rhombohedral BaBi₂Al₂O₇ [#155] was studied in DFT-HSE06, where its computed smallest direct gap equals 4.785 eV. Ba2SrCaTe4 [I4/mmm] was studied in r²SCAN+D3(BJ), where its directionally averaged hole effective mass (harmonic mean) equals 0.390 m_e, its highest phonon frequency at q = 0 for the cell used in the calculation equals 134.5 cm^-1 and its energy of mixing ΔE_mix (reference states: BaSrTe₂ and BaCaTe₂, both in space group P4/mmm) equals -0.555 meV/atom. orthorhombic PtNiGeSi [#25] (pressurized to 5 GPa) was studied in DFT (LDA), where its cell volume per atom equals 13.0 Å³/atom. Within rVV10, gamma-GaSe [#160] (+2% uniaxial strain parallel to [11̄00]) is found to have a cell volume per atom of 25.9 Å³/atom. Experiment gives unstrained GaSe (P63/mmc) a volume of 24.24 Å³/atom (diffraction).